crystal & space group & system & method & remark & mean atomic volume [A^3/atom] & experimental value \\
\hline
MgNi2O5 & Cmcm & spins ferromagnetic & GGA-PBEsol & doubtful & 12.6 & - \\
Nb6MnTl & Pm-3 & - & HISS & - & 17.2 & - \\
monoclinic Ti$_{2}$CoAl$_{4}$ & Cm & - & PET-OMat-S (machine-learned potential) & - & 15.1 & - \\
orthorhombic ScIn$_{2}$S$_{4}$ & Imma & - & SevenNet-l3i5 (machine-learned potential) & - & 24.2 & - \\
tetragonal CoNi$_{2}$Pd$_{2}$Cu$_{3}$ & P4mm & - & GGA-PBEsol & - & 11.9 & - \\
Te2Se & R3m & -1.2% biaxial strain in the (0001) plane & PET-OMat-S+D3(BJ) (machine-learned potential) & - & 28.9 & - \\
cubic Ag & Im$\bar{3}$m & P = 5 GPa & AM05 & - & 16.3 & Ag (Fm-3m) at ambient pressure: volume 17.06 Å³/atom (diffraction) \\
Ir3Si2 & P-3m1 & +1% biaxial strain in the (0001) plane & r²SCAN & - & 14.3 & - \\
WAlO4 & P-421m & - & r²SCAN & - & 10.1 & WAlO4 (C2/m): volume 9.78 Å³/atom (diffraction) \\
monoclinic Mg$_{8}$Pd$_{2}$Ag$_{4}$SnSi & C2/m & P = 3 GPa & GGA-PBEsol & - & 17.0 & - \\
monoclinic ZrPt$_{2}$Se$_{6}$ & C2/m & (001) plane strained biaxially by -1.2% & r2SCAN+D3(BJ) & - & 22.5 & - \\
Cr3Si-type Mo$_{3}$Al & - & (111) plane strained biaxially by +2.25% & GGA-PBEsol & - & 15.3 & - \\
fluorite-type FeSi$_{2}$ & - & - & MACE-MPA-0 (machine-learned potential) & - & 13.1 & FeSi2 (P4/mmm): volume 12.88 Å³/atom (diffraction) \\
monoclinic NaSnF$_{2}$Br & P2$_{1}$/m & - & r²SCAN & - & 20.5 & - \\
tetragonal CuBeSe$_{2}$ & I$\bar{4}$2d & - & BEEF-vdW & - & 19.5 & - \\
orthorhombic Zr$_{2}$CoNi & Amm2 & - & GGA-PBEsol & - & 15.9 & - \\
orthorhombic TiRuSi & Pnma & uniaxially strained by +1% along [010] & GGA-PBEsol & - & 14.2 & unstrained TiRuSi (Ima2): volume 14.16 Å³/atom (diffraction) \\
hexagonal FeCoPt$_{2}$Ni$_{2}$ & P$\bar{6}$m2 & P = 4 GPa & EAM (force field) & - & 11.6 & - \\
monoclinic SrHg$_{2}$InBi & C2/m & (010) plane strained biaxially by -1% & BEEF-vdW & - & 31.9 & - \\
tetragonal Cr$_{4}$IrRhSi$_{2}$ & P$\bar{4}$m2 & - & GGA-PBEsol & doubtful & 12.1 & - \\
C14H8Se2 & P21/c & at 3 GPa & r2SCAN+D3(BJ) & - & 9.8 & C14H8Se2 (P21/c) at ambient pressure: volume 12.07 Å³/atom (298 K, diffraction) \\
trigonal Sn$_{4}$CGe$_{3}$ & P3m1 & - & r²SCAN & - & 25.4 & - \\
orthorhombic InAl$_{2}$P$_{2}$Bi & Imm2 & - & r²SCAN & - & 25.6 & - \\
monoclinic Y$_{2}$TiMoCSi$_{2}$ & Cm & - & r2SCAN+rVV10 & - & 17.8 & - \\